Simulation summary

Calculations on orthorhombic perovskite NdO₃Sc with LAK yield a V/N of 13.3 Å³ per atom. When it is measured, the volume is 12.91 Å³/atom (diffraction).